[DFT-HSE06] Ba3ThSe7 (Imm2, orthorhombic): theoretical band gap = 1.76 eV
[DFT-HSE06] tetragonal LaSeF: theoretical band gap = 1.99 eV [experiment: band gap = 2.2 eV]